{"formula": "orthorhombic antiperovskite Ba3GeO", "measured": "band gap = 0.58 eV (orthorhombic inverse perovskite, ceramic, 300 K, diffuse reflectance)", "xc": "G0W0 with spin-orbit coupling", "computed band gap E_g [eV]": 0.69}
{"formula": "orthorhombic Pd3B", "sg": "Cmcm", "xc": "r2SCAN", "E_f [eV per atom]": -0.17}
{"formula": "monoclinic CsGa(SeO4)2", "sg": "C2/m", "xc": "r2SCAN+rVV10", "volume per atom [Å³/atom]": 15.7}
{"formula": "orthorhombic Cu5MnSe4 (011)", "sg": "Imma", "xc": "r2SCAN", "work function φ [eV]": 5.27}
{"formula": "TeO2", "sg": "P2", "xc": "PBEsol", "magnetic moment per atom [μB per atom]": 0.00}
{"formula": "monoclinic Zr3Ti6SbO20", "sg": "P2", "case": "neutral Ti vacancy", "xc": "r2SCAN", "change in net magnetic moment per vacancy [μ_B]": 0.00}
{"formula": "Ta49Si23", "sg": "P422", "xc": "r2SCAN", "incompressibility [GPa]": 226}
{"formula": "orthorhombic LaRh2As", "sg": "Cmcm", "xc": "HSE06", "computed band gap E_g [eV]": 0.00}
{"formula": "orthorhombic Ca10As2S7", "sg": "Cmc21", "xc": "r2SCAN", "theoretical density [g/cc]": 2.76, "energy above the convex hull of competing phases [meV per atom]": 29, "crystal binding energy relative to isolated atoms [eV per atom]": 4.63}
{"formula": "orthorhombic K3TaO4", "sg": "Pnma", "case": "H interstitial", "xc": "the study of a defect in HSE06 (on r2SCAN+rVV10's structures)", "E_C − E_D of interstitial hydrogen (HSE06) [eV]": 1.86, "acceptor transition level of the defect above the valence band maximum (HSE06) [eV]": 4.01, "HSE06-calculated depth ΔE of the deepest defect level from the closer of E_c and E_v [eV]": 1.86}
{"formula": "Ca5Ge2Se2S5", "sg": "P21/m", "xc": "r2SCAN", "theoretical density [g/cc]": 3.41, "energy above the convex hull of competing phases [meV per atom]": 37, "crystal binding energy relative to isolated atoms [eV per atom]": 4.50}
{"formula": "IrCu", "sg": "C2/m", "xc": "r2SCAN", "volume per atom [Å³/atom]": 12.9}